Calculated properties

Calculations on RuMoTa₄C₂N₄ (Cm, monoclinic) (+1% (001) biaxial strain) with DFT-r2SCAN yield a longest Ru–X distance (X = first-shell neighbor) of 2.559 angstrom and a strain perpendicular to the (001) plane of -0.822 %.

With DFT-PBEsol, we obtain for Co₆PtNi (P4/nmm, tetragonal) (at the lattice parameters of NiPtCu₆) a magnetic moment of 1.41 Bohr magnetons per atom.

With DFT-PBEsol, we obtain for Zn₂Pb₂SeTe₃ (P-4m2, tetragonal) a V/N of 33.6 Å³ per atom.

Calculations on BaCaPb (Pnma) (-1% biaxial strain in the (100) plane) with SevenNet-l3i5+D3(BJ) (machine-learned potential) yield a strain energy per atom of 0.979 meV atom⁻¹ and a mean in-plane stress (negative in compression) of -0.422 GPa.

With WC, we obtain for AgAlO2 (P63/mmc) a V/N of 11.1 Å³ per atom. As measured, AgAlO2 (P63/mmc) has a volume of 11.09 Å³/atom (diffraction).

Calculations on Hg₂Pb₃S₅ (I4/mmm, tetragonal) with MACE-MPA-0 (machine-learned potential) yield a V/N of 25.2 Å³ per atom.

With DFT-PBEsol, we obtain for Al₄CuNi₂ (C2/m, monoclinic) a V/N of 13.5 Å³ per atom.

With PET-OMat-S (machine-learned potential), we obtain for Y₃B (R-3m, rhombohedral) an elastic modulus C11 of 35.52 GPa, an elastic modulus C12 of 37.58 GPa, an elastic modulus C13 of 21.22 GPa, an elastic modulus C33 of 73.86 GPa and an elastic modulus C44 of 12.24 GPa.

With optB88-vdW, we obtain for Bi₃Sb₂Se (Immm, orthorhombic) a V/N of 32.7 Å³ per atom.

Calculations on LaNi (P63/mmc) with RPA@r2SCAN yield an E_form of -0.18 eV/atom. Measurements on LaNi (Cmcm) find a formation enthalpy of -49.6 kJ/mol (298 K, high temperature calorimetry).

With DFT-r2SCAN, we obtain for AgCuCdSiSe4 (I-4) (remark: without LO-TO splitting) a highest optical phonon frequency at Γ of 401 1/cm.

Calculations on AuMo₂ (I4/mmm, tetragonal) (at the lattice parameters of Ta₂Au) with DFT-r2SCAN yield a nearest-neighbor distance averaged over all atoms of 2.822 angstrom and a mean distance between the molybdenum site and the 12 closest atoms of 2.930 angstrom.

With r2SCAN+D3(BJ), we obtain for C₉H₁₁NO₃ (P1, triclinic) a V/N of 9.0 Å³ per atom. When it is measured, the volume is 9.32 Å³/atom (173 K, diffraction).

With EAM (force field), we obtain for Al₃PtNi₂ (P3m1, trigonal) (+0.5% (10-10) biaxial strain) a V/N of 14.3 Å³ per atom.

With BEEF-vdW, we obtain for PdNi3B2 (Fmm2) (-2% uniaxial strain along [100]) a V/N of 9.7 Å³ per atom.

With GFN1-xTB (tight binding), we obtain for Mo₃S₃Se₂Te (P3m1, trigonal) (remark: doubtful: it relaxed to a cell whose proportions differ from the given one's by over 8%) a m_e* of 0.86 m_e.

Calculations on HfSnSe2Te2 (P3m1) (at 3 GPa) with r2SCAN+D3(BJ) yield a ΔV/V of -7.801 %.

Calculations on AlNbTiC (P-3m1, trigonal) (ordered P-3m1 structure with 0% unlike-atom pairs) with WC yield an average DOS within approximately ±0.4 eV of the Fermi level of 0.353 states/eV per atom.

Calculations on C5H8N4O4 (Cc) (at 2 GPa) with rVV10 yield a calculated bandgap energy of 3.02 eV.

With r2SCAN+D3(BJ), we obtain for C4F12O5Sb2 (C2/c) (at 2 GPa) (remark: without LO-TO splitting) a highest optical phonon frequency at Γ of 1664 1/cm.

Calculations on Pt₂HfSe₅Te (P3m1, trigonal) (-0.75% (0001) biaxial strain) with r2SCAN+rVV10 yield a strain perpendicular to the (0001) plane of 1.099 %.

With HSE06+D3(BJ), we obtain for In₂Ga₂Se₃Te₃ (P2/m, monoclinic) an E_form of -0.41 eV/atom.

With DFT-PBEsol, we obtain for Ni₂Pt₃Ti₅Ge₅ (C2, monoclinic) (10 GPa) a calculated minimum direct band gap of 0.885 eV.

With SevenNet-0 (machine-learned potential), we obtain for Co2Ni12CuAg (Cmmm) a V/N of 11.3 Å³ per atom.